DFT results

At the PBE+D3(BJ) level, 1T-NbTe₂ (No. 164) shows a volume of 25.1 Å³/atom. When NbTe2 (C2/m) is measured, the volume is 26.20 Å³/atom (diffraction). At the GGA-PBEsol level, SnCd3O4 (P3m1) shows a volume of 16.5 Å³/atom. According to GGA-PBEsol, Pb₂GeSiO₈ (No. 115) has a volume of 25.4 Å³/atom. At the MACE-MPA-0 (machine-learned potential) level, niobium molybdenum nitride (NbMoN₂) (No. 44) (-1.5% biaxial strain in the (001) plane) shows a volume of 10.3 Å³/atom.